| formula | space group | observed | functional | cell volume per atom [Å3/atom] |
|---|---|---|---|---|
| CaZnSi | P6$_3$/mmc, hexagonal | - | vdW-DF3-opt1 | 20.3 |
| NbPt3 | Pm-3m | NbPt3 (P21/m): volume 15.35 Å³/atom (diffraction) | r2SCAN+D3(BJ)-ATM | 15.6 |